Calculated properties

According to SevenNet-0 (machine-learned potential), Sc₂ZrPdPt₂ (C2/c, #15) has a mean atomic volume of 19 Å3/atom.
At the r²SCAN level, Hf₃ZrCN₃ (Pmmm, #47) shows a mean atomic volume of 12 Å3/atom.
At the SevenNet-0 (machine-learned potential) level, In3GaP3As (Amm2) shows a mean atomic volume of 26 Å3/atom.
According to GGA-PBEsol, BaSr₃Ca₂S₆ (Cm, #8) has a mean atomic volume of 26 Å3/atom.
At the HSE level, ordered In₀.₂₅Ga₀.₇₅N (R3m, #160) shows a mean atomic volume of 12 Å3/atom.
At the r²SCAN level, NiAs-type MgSe (+0.75% biaxial strain in the (0001) plane) shows a mean atomic volume of 21 Å3/atom.
According to GGA-PBEsol, BaVNiP₂ (I4̄m2, #119) (+1.6% biaxial strain in the (110) plane) has a mean atomic volume of 19 Å3/atom.
According to GGA-PBEsol, SnGeSSe (R3m, #160) (remark: doubtful: it relaxed to a cell whose proportions differ from the given one's by over 8%) has a mean atomic volume of 23 Å3/atom.
According to r²SCAN, KAuC2 (P4/mmm) has a mean atomic volume of 23 Å3/atom.
According to DFT-LDA, Mg2CdSnS4 (R3m) has a mean atomic volume of 19 Å3/atom.
According to GGA-PBEsol, wurtzite CdSe (P6₃mc, #186) (+2% biaxial strain in the (10-10) plane) has a mean atomic volume of 29 Å3/atom. When unstrained CdSe (P63mc) is measured, the volume is 28.05 Å³/atom (diffraction).
According to PET-MAD-S 1.6 (machine-learned potential), Zr₂Ti₃VC₆ (P4/mmm, #123) has a mean atomic volume of 11 Å3/atom.
According to r²SCAN, Y₃ScPt₄ (P4/mmm, #123) has a mean atomic volume of 20 Å3/atom.
At the r²SCAN level, RuCo₄Al₅ (P4/mmm, #123) shows a mean atomic volume of 12 Å3/atom.
At the BEEF-vdW level, Nb2Ag (I4/mcm) shows a mean atomic volume of 19 Å3/atom.
At the SevenNet-l3i5 (machine-learned potential) level, GeZr₂O₆ (Cm, #8) shows a mean atomic volume of 13 Å3/atom.
At the DFT-LDA level, HfGe₃S₂Se₆ (Pm, #6) shows a mean atomic volume of 22 Å3/atom.
According to DFT-LDA, CaPtPb2O6 (Cmmm) (+4.5% uniaxial strain along [100]) has a mean atomic volume of 14 Å3/atom.
According to GGA-PBEsol, Sc₄As₃S (Cmmm, #65) has a mean atomic volume of 19 Å3/atom.
At the GGA-PBEsol level, CsK₄CuO₂Se (P4/mmm, #123) (-1.5% uniaxial strain along [001]) shows a mean atomic volume of 28 Å3/atom.
At the HSE level, blue gold (AuIn₂) (+0.75% uniaxial strain along [110]) shows a mean atomic volume of 24 Å3/atom. In the lab, unstrained AuIn2 (Fm-3m) shows a volume of 22.91 Å³/atom (diffraction).
According to BEEF-vdW, Ba4MnZn3Ge4 (I-42m) has a mean atomic volume of 27 Å3/atom.
At the PET-MAD-S 1.6+D3(BJ) (machine-learned potential) level, ZnMoN₂ (P6₃/mmc, #194) (-0.75% biaxial strain in the (10-10) plane) shows a mean atomic volume of 10 Å3/atom.
At the r²SCAN level, anatase TiO2 (I41/amd) (-0.75% uniaxial strain along [100]) shows a mean atomic volume of 11 Å3/atom. Experimentally, unstrained TiO2 (I41/amd) has a volume of 11.37 Å³/atom (298 K, diffraction).
According to WC, NaAgSe (F4̄3m, #216) has a mean atomic volume of 22 Å3/atom.
At the PET-MAD-S 1.6 (machine-learned potential) level, CsNa₂RhCl₆ (R3̄, #148) (at 2 GPa) shows a mean atomic volume of 28 Å3/atom.
At the MS-B86bl level, rock-salt TiC (Fm-3m) (+1% uniaxial strain along [110]) shows a mean atomic volume of 10 Å3/atom. Experiment gives unstrained TiC (Fm-3m) a volume of 10.13 Å³/atom (diffraction).
At the HSE level, SnHgS₂ (R3m, #160) shows a mean atomic volume of 27 Å3/atom.
According to r²SCAN, V₄Rh (C2/m, #12) has a mean atomic volume of 13 Å3/atom.
At the PET-OMAD-S (machine-learned potential) level, TiPt₆Pd (P4/mmm, #123) (at 5 GPa) shows a mean atomic volume of 15 Å3/atom.
At the r²SCAN level, Pb2CdSnS4 (Pmm2) shows a mean atomic volume of 25 Å3/atom.
According to GGA-PBEsol, Hf₄GaSi (I422, #97) has a mean atomic volume of 19 Å3/atom.